Calculated properties

BaPdBi2O6 (space group R3) | r2SCAN | volume per atom 16.5 A^3/atom
NbPd (space group P4/nmm) | HSE06 | volume per atom 16.4 A^3/atom
Y2GaN3 (space group Immm) | optB88-vdW | volume per atom 13.4 A^3/atom
La3FeSb (space group P4mm) | HISS | volume per atom 29.1 A^3/atom
AsP (space group P-3m1), at 2 GPa | r²SCAN+D3(BJ) | volume per atom 20.7 A^3/atom
AlIn3Se8 (space group Cm) | r²SCAN+D3(BJ) | volume per atom 25.2 A^3/atom
ZrAuGa (space group F-43m), -0.75% uniaxial strain along [001] | r2SCAN | volume per atom 20.4 A^3/atom
V4Al3 (space group I4/mmm) | MS0 | volume per atom 14.3 A^3/atom
strontium stannate (SrSnO3) (space group C2/m) | PET-MAD-S 1.6 (machine-learned potential) | volume per atom 15.0 A^3/atom [measured: SrSnO3 (Pnma): volume = 13.07 Å³/atom (diffraction)]
InGaAl2SbAs3 (space group Cm) | MACE-MPA-0 (machine-learned potential) | volume per atom 21.1 A^3/atom
CaTiN2 (space group R-3m) | r2SCAN | volume per atom 11.6 A^3/atom [measured: CaTiN2 (Pmmn): volume = 13.41 Å³/atom (293 K, diffraction)]
PdIn (space group Pnma) | r2SCAN | volume per atom 18.2 A^3/atom